Calculated properties

We ran r2SCAN meta-GGA on As4AuCu3La2 (space group P-4m2) and found that its density is 8.32 g/cm³.
When cesium triiodide (space group Pnma) is calculated with HSE06 hybrid DFT, the theoretical band gap is 2.7 eV. When CsI3 (Pnma) is measured, the band gap is 1.79 eV (single crystal).
When Zr2Co2Si (space group C2/c) is calculated with r2SCAN meta-GGA, the reflectance (450 nm) is 49 %, the reflectance (550 nm) is 57 %, the reflectance (633 nm) is 60 % and the reflectance (650 nm) is 60 %.
We ran r²SCAN+rVV10 on Cl2F6O2Sb (space group P-1) and found that its energy above hull is 0.0 meV/atom, its cohesive energy is 3.03 eV/atom, its density is 3.17 g/cm³ and its formation energy with spin-orbit coupling is -1.533 eV/atom.